Calculations on V4AuC2As (P-6m2) with r2SCAN yield a 450 nm reflectance of 52 %, a 550 nm reflectance of 60 %, a 633 nm reflectance of 58 % and a 650 nm reflectance of 58 %. Calculations on CuPt₂Ni₂ (No. 71) with r2SCAN yield a modulus of the Ni atomic spin moment with SO coupling of 0.85 Bohr magnetons, a modulus of the Pt atomic spin moment with SO coupling of 0.22 Bohr magnetons and a net spin moment with SOC of 1.99 μB per formula unit. With r²SCAN + SOC, we obtain for Au₆Cs₄S₅ (No. 157) a valence-band spin splitting of 0.00 meV, a coefficient α of the SOC-induced valence-band spin splitting of 0.07 eV Å and a CB spin splitting of 1 meV. Calculations on rock-salt silver monobromide with r2SCAN yield a V/N of 24 A^3/atom. In the lab, it shows a volume of 24.04 Å³/atom (diffraction).